We ran r2SCAN meta-GGA on HfTa3C4 (#13) and found that its atomic volume is 11.4 Å³/atom.
When the (100) surface of Pd5Sn2 (Pnma) is calculated with r2SCAN meta-GGA, the surface energy per unit area is 1.27 J m-2.
When interstitial Al in CaCu6O8 (Fm-3m) is calculated with r2SCAN meta-GGA, the insertion voltage for a single Al atom is 1.76 V, the ΔV on adding one Al atom is 37.1 Å^3 and the Al-induced change in net cell magnetic moment (one atom added) is -0.74 μ_B.
When Rb2SiS3 (#12) is calculated with r2SCAN meta-GGA, the ρ is 2.72 g/cm³, the ΔE vs. competing phases is -40 meV per atom and the cohesive energy of the solid is 3.82 eV atom⁻¹.
When Ba7CaW8O32 (#82) is calculated with B3LYP, the E_f is -2.90 eV atom⁻¹.
When the (001) surface of Hf2Se (P4/nmm) is calculated with r2SCAN+rVV10, the E_vac − E_F is 3.76 eV.
When KSH (#11) is calculated with HSE06 hybrid DFT, the calculated direct band gap is 4.53 eV.
We ran r2SCAN+rVV10 on P4O9 (#167) and found that its bulk modulus K is 22 GPa.
We ran r2SCAN meta-GGA on Ra5Rh14B10 (#69) and found that its calculated energy gap is 0.00 eV.
We ran r2SCAN meta-GGA on the (10-11) surface plane of CaAl2Ge2 (#164) and found that its adsorption energy E_ads of F at the r2SCAN level is -1.724 eV.
When YPd2Zn9 (#141) is calculated with r2SCAN meta-GGA, the atomic volume is 15.5 Å³/atom.
We ran r2SCAN meta-GGA on Nb7Rh6 (#166) and found that its ρ is 10.04 g/cm³, its ΔE vs. competing phases is 18 meV per atom, its cohesive energy of the solid is 6.39 eV atom⁻¹ and its DOS(E_F) is 0.88 per eV per atom.
When LiAlTeSe (#33) is calculated with HSE06+D3, the magnetization M is 0.00 μ_B/atom.
We ran r2SCAN+rVV10 on L12 ScRh3 and found that its atomic volume is 14.6 Å³/atom. Measurements on it find a volume of 14.81 Å³/atom (diffraction).
We ran r2SCAN meta-GGA on the (1 1 1) surface plane of FeCuGa (#129) and found that its E_vac − E_F is 4.59 eV.
We ran r2SCAN+rVV10 on Ba2CdAs2 (#72) and found that its E_f is -1.13 eV atom⁻¹.
We ran r2SCAN+rVV10 on CuGePSe (#29) and found that its E_f is -0.21 eV atom⁻¹.
We ran DD-RSH-CAM with spin-orbit coupling on MgPbP2 (I-42d) and found that its offset of the lowest direct gap above the band gap calculated with DD-RSH-CAM is 0.00 eV.
We ran r2SCAN+rVV10 on ScBr3 (P63/mmc) and found that its magnetization M is 0.00 μ_B/atom.
When ScCoGe (#62) is calculated with r2SCAN meta-GGA, the magnetization M is 0.00 μ_B/atom.
We ran DFT-LDA on HfTi5N5 (#12) and found that its modulus of rigidity (G) is 155 GPa and its E is 389 GPa.
When TlCo3S3 (#176) (no spin) is calculated with r2SCAN meta-GGA, the ρ is 6.45 g/cm³, the cohesive energy of the solid is 3.81 eV atom⁻¹ and the DOS(E_F) is 1.222 per eV per atom.
When Nd2CoGe2 (#12) is calculated with r2SCAN meta-GGA, the E_f is -0.71 eV atom⁻¹.
We ran r2SCANh on Pb16Tm7ScSb8O48 (C2) and found that its E_f is -2.08 eV atom⁻¹.
When Hf4C3N (I4/mmm) is calculated with r2SCAN meta-GGA, the modulus of rigidity (G) is 208 GPa and the E is 491 GPa.
When the (1 0 -2) surface plane of NaZnGe (#14) is calculated with r2SCAN meta-GGA, the E_vac − E_F is 2.88 eV.
We ran r2SCAN meta-GGA on the (0 0 1) surface plane of LaMg3Rh (#11) and found that its surface energy per unit area is 0.72 J m-2.
We ran G0W0 from r2SCAN (with r2SCAN's spin-orbit coupling added) on InGeO3 (#162) and found that its calculated E_g^dir (G0W0+SOC) is 3.75 eV and its lowest direct bandgap relative to the fundamental bandgap (one-shot GW with spin-orbit interaction) is 0.25 eV.
We ran r2SCAN+rVV10 on Sc6ReO12 (#148) and found that its E_f is -3.47 eV atom⁻¹.
When NbIrSi (Pnma) is calculated with r2SCAN meta-GGA, the E_f is -0.93 eV atom⁻¹.
We ran r2SCAN+rVV10 on ordered AgTe0.5Se0.5 (#8) and found that its atomic volume is 26.0 Å³/atom.
When the (0 1 1) surface plane of CuV2O6 (#2) is calculated with r2SCAN meta-GGA (remark: perhaps lowered by a distortion), the surface energy per unit area is 0.49 J m-2.